Formula; Space group; System; Functional; Remark; Result; experimental value
GaZnZr4; No. 97; -; DFT-r2SCAN; -; magnetic moment 0.00 μB/atom; -
HgK6Cl8; No. 225; -; r2SCAN+rVV10; -; volume 31.5 Å³/atom; -
W2CrPdO8; No. 65; -; DFT-r2SCAN; -; bulk modulus 210 GPa; -
HfNCl; R-3m; -; evGW0 from r2SCAN; -; least direct gap by evGW0 4.03 eV; smallest direct gap = 4.0 eV (powder, optical spectroscopy)
aluminate sodalite Al6Ca4O12S; -; V_Al^0 defect; DFT-r2SCAN; -; change of the net moment by a vacancy 1 μB; -
Zr3HfBN3; No. 221; (100) slab; the study of adsorption in BEEF-vdW (on RPBE's structures); -; "spread of the adsorption energy of H over BEEF-vdW's ensemble 0.07 eV; spread of the adsorption energy of OH over BEEF-vdW's ensemble 0.30 eV; spread of the adsorption energy of H less that of OH over BEEF-vdW's ensemble 0.27 eV"; -
Cr10SrO15; No. 64; -; r2SCAN+U; -; bulk modulus 174 GPa; -
NbBi3O7; No. 20; (001) slab; r2SCAN+rVV10; "from the mean of two faces 1.1 eV apart; about 1.3 eV less on a face of like energy"; "semilocal electron affinity 3.01 eV; semilocal ionisation energy 5.31 eV"; -